Simulation summary

According to N12-SX, L11 PtCu has a volume of 13.6 Å³ per atom. At the LDA level, BaTiAs2O8 (P-3) shows a volume of 13.7 Å³ per atom. At the SOGGA11 level, B19 MoIr (Pmma) shows a volume of 14.8 Å³ per atom. Experimentally, it has a volume of 14.64 Å³/atom (diffraction). According to r2SCAN+SOC, cubic Hg1 In1 Sc2 (No. 225) has a volume of 21.8 Å³ per atom. According to MS1, trigonal Al3 Ga1 N2 P2 (No. 156) has a volume of 15.5 Å³ per atom. At the GGA-PBEsol level, orthorhombic O4 Sc1 W1 (No. 65) shows a volume of 11.5 Å³ per atom. At the rev-vdW-DF2 level, orthorhombic tin telluride (SnTe) (No. 63) (remark: doubtful: it relaxed to a cell whose proportions differ from the given one's by over 8%) shows a volume of 37.6 Å³ per atom. In the lab, SnTe (Fm-3m) shows a volume of 31.45 Å³/atom (diffraction). At the r2SCAN+rVV10 level, hexagonal Cl5 I1 Rb6 (No. 189) shows a volume of 37.1 Å³ per atom. According to AM05, rock salt gallium nitride has a volume of 9.4 Å³ per atom. Experimentally, GaN (P63mc) has a volume of 11.52 Å³/atom (diffraction). At the GGA-PBEsol level, tetragonal Br1 Cl5 Cs2 Po1 (No. 107) (biaxially strained by +3% in the (100) plane) shows a volume of 34.7 Å³ per atom. At the GGA-PBEsol level, tetragonal Ir2 Sm1 Sn2 (No. 139) shows a volume of 21.3 Å³ per atom. At the GGA-PBEsol level, tetragonal Hg2 In3 Na3 Te8 (No. 81) (pressure: 1.5 GPa) shows a volume of 35.0 Å³ per atom. According to GGA-PBEsol, Be5Se2Te3 (I-4m2) (at 12 GPa) has a volume of 17.4 Å³ per atom. According to r²SCAN, rhombohedral In1 N2 Sc1 (No. 166) (pressure: 9 GPa) has a volume of 11.6 Å³ per atom. At the GGA-PBEsol level, triclinic Cd2 Mg2 S5 Se1 Zn2 (No. 1) shows a volume of 22.6 Å³ per atom. At the Stillinger-Weber (force field) level, orthorhombic Hg1 Se3 Zn2 (No. 44) shows a volume of 24.4 Å³ per atom.